Computed values

Q: What does HSE06 give for CaSc2ZrO6 (R3) (at 7.5 GPa)?
A: The calculated energy gap is 6.2 eV.

Task: estimate the HSEsol result for ordered Mg0.6Zn0.2Cd0.2 (Imm2) (at 1 GPa).
Answer: calculated energy gap 0.0 eV

Q: What does EV93 give for Si2Sb2TeSe5 (P1) (at 2 GPa)?
A: The calculated energy gap is 0.7 eV.

Task: estimate the MS-B86bl result for TiFeB2 (Amm2).
Answer: calculated energy gap 0.0 eV

Q: What does HSE06 give for Ba2CaWO6 (C2/m) (-1% uniaxial strain along [001])?
A: The calculated energy gap is 4.4 eV.
When unstrained Ba2CaWO6 (I4/m) is measured, the band gap is 3.6 eV (powder, diffuse reflectance).

Task: estimate the HSE06 result for SrCu2Sn (R-3m).
Answer: calculated energy gap 0.0 eV

Task: estimate the PBEsol result for Co2Si3 (P-3m1).
Answer: calculated energy gap 0.0 eV

Q: What does DSH+SOC give for KCl (potassium chloride) (Cmcm)?
A: The calculated energy gap is 9.0 eV.
In the lab, KCl (Fm-3m) shows a band gap of 8.4 eV (direct).

Task: estimate the PBEsol result for ZrSe (P4/nmm) (in the ZrS lattice).
Answer: calculated energy gap 0.0 eV

Task: estimate the PBEsol result for ZnMg2 (I4/mcm).
Answer: calculated energy gap 0.0 eV

Q: What does QSGW give for MgZn2WO6 (R3)?
A: The calculated energy gap is 5.4 eV.

Task: estimate the BEEF-vdW result for In4AuSb5 (Imm2).
Answer: calculated energy gap 0.0 eV

Q: What does HSE06+D3 give for Na2TeI6 (P-31m)?
A: The calculated energy gap is 2.7 eV.

Task: estimate the HSEsol result for BaPtZn2Si (I4mm).
Answer: calculated energy gap 0.0 eV

Q: What does HSE06 give for RbBiIn2I6 (R3)?
A: The calculated energy gap is 2.5 eV.

Q: What does PBEsol give for Al2BP2As (I-4m2) (+1% uniaxial strain along [100])?
A: The calculated energy gap is 0.5 eV.

Task: estimate the rev-vdW-DF2 result for SrPtPb3 (I4mm) (at 5 GPa).
Answer: calculated energy gap 0.0 eV

Q: What does MN12-SX give for PtS (platinum monosulfide) (P4_2/mmc)?
A: The calculated energy gap is 1.9 eV.
Measurements on PtS (P42/mmc) find an optical gap of 1.4 eV (at an unstated temperature, by diffuse reflectance).

Q: What does LDA give for Y2In2Se5S (Cm)?
A: The calculated energy gap is 0.5 eV.

Q: What does HSE06 give for YScN2 (P3m1)?
A: The calculated energy gap is 0.9 eV.

Task: estimate the r²SCAN+D3(BJ)-ATM result for CaLa2TiO6 (C2/m).
Answer: calculated energy gap 3.5 eV

Q: What does HSE06 give for Li3Cl2At (Imm2) ((001) biaxial strain, ε = +1.2%)?
A: The calculated energy gap is 4.2 eV.

Q: What does r²SCAN0 give for Cs2Ge2O3 (R-3m) (on the lattice of Cs2Sn2O3)?
A: The calculated energy gap is 2.1 eV.

Q: What does HSE06 give for ordered Sr0.5Ca0.5S3 (P-4)?
A: The calculated energy gap is 2.6 eV.

Q: What does r2SCAN give for YZr2Pt3 (P4/mmm)?
A: The calculated energy gap is 0.0 eV.

Task: estimate the HSE12s+SOC result for SrAuLiSi2 (I-4m2).
Answer: calculated energy gap 0.0 eV

Task: estimate the GW (G0W0 from PBE) result for Mg2SSe (R-3m) (-0.5% biaxial strain in the (0001) plane).
Answer: calculated energy gap 3.3 eV

Q: What does optPBE-vdW give for PdInO2 (P6_3/mmc)?
A: The calculated energy gap is 0.0 eV.

Q: What does DD-RSH-CAM+SOC give for BeGeN2 (I-42d)?
A: The calculated energy gap is 5.2 eV.
As measured, BeGeN2 (Pmc21) has a band gap of 4.9 eV (powder, diffuse reflectance).

Q: What does PBEsol give for NaLi5H4At2 (C222)?
A: The calculated energy gap is 2.8 eV.

Task: estimate the PBEsol result for CaScCuTe3 (Cmcm) (remark: doubtful: the gap is so narrow that the bands may be crossed or inverted).
Answer: calculated energy gap 0.1 eV

Task: estimate the r²SCANh result for GeS2 (germanium(IV) sulfide) (Pnnm).
Answer: calculated energy gap 0.8 eV
In the lab, GeS2 (amorphous, glass) shows an optical gap of 3.2 eV (approximate).